With r2SCAN, we obtain for the (10-13) surface of SrLa2Ga6 (P6/mmm) a surface energy of 0.94 J/m².

Calculations on B2 caesium chloride with TDDFT on the F centre (PBE0, in an embedded cluster) yield a mean energy of the F centre's absorption band by TDDFT of 2.43 eV, a photon energy of the lowest part of the F centre's band by TDDFT of 2.43 eV and a splitting of the F centre's band by TDDFT of 0.00 eV.

With r2SCAN, we obtain for tetragonal ZrMo7 (#123) a width of the hyperbolic range of photon energy of 0.00 eV, a chroma C* of 3, a lightness L* of 83, a redness a* of -1, a yellowness b* of 3 and a least plasma energy over polarisations of 6.63 eV.

Calculations on MAX-phase Ti2GaC with linear response in r²SCAN yield an electron-phonon coupling λ of 0.19.

With r2SCAN, we obtain for CdRuO4 (P2/c) a largest atomic moment of 0.79 μB, a magnetisation of 0.00 T and a lead of parallel spins over the best other order of -47 meV per magnetic atom.

Calculations on tetragonal PrAlSi (#109) with rev-vdW-DF2 yield a volume of 21.8 Å³ per atom.

Calculations on BaBi2O6 (P-31m) with r²SCAN with the gap of HSE06, with independent particles yield a film's extinction coefficient k at 193 nm of 0.49 and a film's refractive index n at 193 nm of 2.01.

With r2SCAN, we obtain for hexagonal BaZnSn (#194) a density of 5.61 g/cm³, an energy above competing phases of -22 meV/atom, a cohesive energy of 2.89 eV/atom and a states at Fermi level of 0.16 per eV per atom.

When LaCuOTe (P4/nmm) is measured, the band gap is 2.31 eV (P4/nmm, 298 K, bulk). With HSE06 (with r²SCAN's spin-orbit coupling added), we obtain for LaCuOTe (P4/nmm) (gap: HSE06, wavelength: 589, thickness: 500) a calculated band gap with spin-orbit coupling of 2.00 eV and a calculated excess of the least direct gap over the band gap with spin-orbit coupling of 0.00 eV.

Calculations on rhombohedral Zn4Se3S (#160) with r2SCAN yield an energy of formation of -0.87 eV per atom.

Calculations on the (331) surface of Pa2Co6B (Fm-3m) with r2SCAN yield a surface energy of 2.17 J/m².

With a calculation of effective masses (r²SCAN on HSE06's structure, without spin-orbit coupling), we obtain for hexagonal YAlCO (#186) a density-of-states mass of the electrons of 1.49 mₑ, a density-of-states mass of the holes of 1.87 mₑ, a mean hole mass of 0.97 mₑ, an electrons' least distance to the next band, among the states near their edge of 0.18 eV, an electron mass in the lightest direction of 0.38 mₑ and an electron mass in the heaviest direction of 1.55 mₑ.

Experimentally, CoP2O6 (C2/c) has a volume of 11.84 Å³/atom (diffraction). With r2SCAN, we obtain for monoclinic cobalt(II) metaphosphate (#15) a volume of 11.8 Å³ per atom.

Calculations on orthorhombic Li2Pd2Si (#70) with r2SCAN yield a phonon-limited resistivity at 300 K along the best direction in r2SCAN, with any correction for spin-orbit coupling of 13.79 μΩ cm.

Calculations on the (012) surface of monoclinic Ni3PtSi4 (#11) (without spin polarization) with r2SCAN yield a work function of 4.85 eV.

With r2SCAN, we obtain for the (21-32) surface of hexagonal TbNi2Ir3 (#191) (without spin polarization) a surface energy of 2.32 J/m².

Calculations on NaLiZn3O4 (Cm) with Boltzmann equation in r²SCAN yield a share of the lattice thermal conductivity that is tunnelling between modes at 300 K by the Boltzmann equation in r2SCAN of 10.87 %, a ratio of the best direction's lattice thermal conductivity to the worst's at 300 K by the Boltzmann equation in r2SCAN of 1.46, a lattice thermal conductivity in r2SCAN at 300 K in the worst direction of 2.64 W/(m K), a mean width of the phonons, as a share of their frequency, at 300 K by the Boltzmann equation in r2SCAN of 3.98 % and a mean lattice thermal conductivity at 300 K by the Boltzmann equation in r2SCAN of 3.22 W/(m K).

With PBEsol, with HSE06's band energies, we obtain for AgCd2AlTe4 (I-4) (carriers: electrons) an electron mobility from full matrix elements, along the best axis of 1300 cm²/(V s), an electron mobility in the basal plane, where the crystal is tetragonal, trigonal or hexagonal of 1300 cm²/(V s), an electron mobility along c of 1200 cm²/(V s), a weighted electron mobility, the mobility times the density-of-states mass to the power 3/2 of 50 cm²/(V s), a momentum relaxation time of electrons of 89 fs and a size of the Seebeck coefficient with 10¹⁸ electrons per cm³, by that model of 210 μV/K.

With HSE06+D3, we obtain for rhombohedral CdAlSbTe (#160) a calculated least direct gap of 2.01 eV, a calculated band gap with spin-orbit coupling of 1.75 eV, a density of 5.30 g/cm³ and an energy above competing phases of 17 meV/atom.

Calculations on the (311) surface of MoZn7 (Fm-3m) with r2SCAN yield a surface energy of 1.35 J/m².

With r²SCAN, intrinsic part, bands filled at 300 K, we obtain for tetragonal BaNb4O6 (#123) a spin Hall conductivity in r2SCAN with the spin along its own flow of 4 ħ/e S/cm and a spin Hall conductivity in r2SCAN of -57 ħ/e S/cm.

Calculations on rhombohedral SrRu2O8 (#148) with r2SCAN yield an energy of formation of -1.28 eV per atom.

With r2SCAN, we obtain for the (310) surface of LiTi3O6 (C2/c) a surface energy of 0.84 J/m².

With r²SCAN+rVV10, we obtain for the (10-1) surface of monoclinic Pb6Se5 (#12) a surface energy of 0.28 J/m².